First-principles data

| Compound | Symmetry | Case | Functional | Remark | Calculated band gap E_g [eV] | measured |
|---|---|---|---|---|---|---|
| Hf2Sn2S7Se | Cm, monoclinic | -2% biaxial strain in the (001) plane | DFT-PBEsol | doubtful: the gap is so narrow that the bands may be crossed or inverted | 0.06 | - |
| TiTa | Cmmm, orthorhombic | +1% biaxial strain in the (010) plane | DFT-PBEsol | - | 0.00 | - |
| ZrPtS4 | C2/m, monoclinic | +1.5% biaxial strain in the (100) plane | HSE06@PBE | - | 1.06 | - |
| HfSSe | P-3m1, trigonal | P-3m1 order with 12% unlike pairs | HSEsol | - | 0.72 | - |
| InGaPAs | I212121, orthorhombic | -1% uniaxial strain along [010] | HSE06@PBE | - | 1.11 | - |
| In6AlSb7 | I-4m2, tetragonal | - | DFT (LDA) | - | 0.00 | - |
| Ba2Nb2O7 | Cmc21, orthorhombic | - | HSE06@PBE | - | 4.52 | - |
| GaAlSb2 | P-4m2, tetragonal | - | DFT-PBEsol | - | 0.45 | - |
| PbSi4C3Ge2 | P3m1, trigonal | - | vdW-DF-cx | - | 0.00 | - |
| LiSnBi | F-43m | - | LDA (VWN) | - | 0.00 | - |
| zinc-blende aluminum nitride | - | - | PBEsol+D3(BJ) | - | 3.18 | band gap 5.4 eV (zincblende, indirect) |
| strontium plumbate | Cmcm, orthorhombic | - | PBE0@PBE | - | 2.63 | SrPbO3 (Pnma): band gap 1.76 eV (optical) |